DFT results

ordered Al0.75In0.25N (I4/mmm), +2.4% uniaxial strain along [001], other dimensions held by DFT-LDA → calculated smallest direct gap 3.002 eV
IrNiSi (F-43m) by WC → density of states within about 0.2 eV of the Fermi level 0.811 states/eV per atom, mean Fermi velocity 3.630 10⁵ m/s
Sr2PbTiO6 (P4mm) by GGA-PBEsol → electron effective mass 0.30 electron masses
LiH2OCl (Cmcm), -0.75% biaxial strain in the (100) plane by GGA-PBE → energy relative to the unstrained cell 0.217 meV/atom, mean in-plane stress, positive in tension -0.417 GPa
W2C (P-31m), -1.5% biaxial strain in the (0001) plane by r²SCAN → strain normal to the (0001) plane 1.605 %
RhCo4Ag (P-6), +3% biaxial strain in the (10-10) plane by GGA-PBE → lattice constant c 4.313 Å, density 9.367 g/cm³, mean distance to the nearest neighbour 2.525 Å, shortest distance from Rh to its first shell of neighbours 2.558 Å, longest distance from Rh to its first shell of neighbours 2.715 Å, strain normal to the (10-10) plane -2.339 %
MnFe3 (Cmmm) by DFT-LDA → lowest optical phonon at the zone centre (negative if imaginary) 125.0 cm⁻¹
Sr2YNi3O7 (Pmm2) by r²SCAN → magnetic moment 0.0 μB per atom
SrNbO2S (P4/mmm) by MACE-MPA-0 (machine-learned potential) → shear modulus (Hill average) 52.00 GPa, Young's modulus (Hill average) 136.3 GPa, elastic constant C11 280.3 GPa, elastic constant C12 103.8 GPa, elastic constant C13 47.10 GPa, elastic constant C33 172.9 GPa
tungsten mononitride (I4/mmm) by PBE+D3(BJ) → volume 12 Å³ per atom; vs experimental value: WN (P-6m2): volume = 10.23 Å³/atom (diffraction)
scandium orthotantalate (Cmc2_1), +3% uniaxial strain along [010], other dimensions held by GGA-PBEsol → energy relative to the unstrained cell 5.669 meV/atom, uniaxial stress, positive in tension 5.419 GPa
WMoMnB2 (Cmmm) by GGA-PBEsol → magnetic moment 0.4 μB per atom